First-principles data

Calculations on Ta2W3Al6 (Amm2) with r²SCAN yield a volume per atom of 16 Å³ per atom.
With r²SCAN, we obtain for LaAgSb2 (P4/nmm) a volume per atom of 27 Å³ per atom.
With PBEsol, we obtain for VMo3 (Fm-3m) a volume per atom of 15 Å³ per atom.
Calculations on BaAl2Ti2O8 (P-3) with SevenNet-l3i5 (machine-learned potential) yield a volume per atom of 17 Å³ per atom.
With PBEsol, we obtain for Y4TeS4 (P-1) a volume per atom of 25 Å³ per atom.
Calculations on Cs2Hg2Br2ICl3 (Pm) with PBEsol yield a volume per atom of 40 Å³ per atom.
With PET-MAD-S 1.6 (machine-learned potential), we obtain for YZnSn2 (P4/nmm) a volume per atom of 23 Å³ per atom.
With PBEsol, we obtain for MgGaAlSeS2Te (P1) a volume per atom of 25 Å³ per atom.
Calculations on V3Te (Pm-3n) with WC yield a volume per atom of 15 Å³ per atom.
Calculations on rhombohedral lead zirconate (R3c) with LDA yield a volume per atom of 14 Å³ per atom. Experimentally, PbZrO3 (Pbam) has a volume of 14.25 Å³/atom (300 K, diffraction).
With r²SCAN, we obtain for ScHfCu (I4mm) a volume per atom of 19 Å³ per atom.
Calculations on InGa3AsSb3 (Cm) with PBEsol yield a volume per atom of 23 Å³ per atom.
With r2SCAN+SOC, we obtain for LaYAuZn (P4mm) a volume per atom of 25 Å³ per atom.
With MS0, we obtain for Ba2DySbO6 (Fm-3m) a volume per atom of 15 Å³ per atom. Experimentally, it has a volume of 14.98 Å³/atom (diffraction).
With PBEsol, we obtain for Cr2NbMoN4 (P3m1) a volume per atom of 9 Å³ per atom.
Calculations on Al4NPAs2 (I-42m) with GFN1-xTB (tight binding) yield a volume per atom of 19 Å³ per atom.
Calculations on Au2Ag8Zn (C2/m) with PBEsol yield a volume per atom of 16 Å³ per atom.
With AM05, we obtain for SnGePt2O8 (Immm) a volume per atom of 11 Å³ per atom.
Calculations on Ba2IrPdIn4 (Amm2) with r²SCAN yield a volume per atom of 27 Å³ per atom.
With HSE06+D3, we obtain for ZrPtSSe3 (Cm) a volume per atom of 23 Å³ per atom.
Calculations on SnPb (I-4m2) with HSE06 yield a volume per atom of 30 Å³ per atom.
Calculations on BaNiGe2 (P21/m) with HSEsol yield a volume per atom of 21 Å³ per atom.
Calculations on CaCuO2 (Cmmm) with r2SCAN+D3(BJ)-ATM yield a volume per atom of 12 Å³ per atom.
With PET-OMat-S (machine-learned potential), we obtain for PdFe2CoNi (P4mm) a volume per atom of 12 Å³ per atom.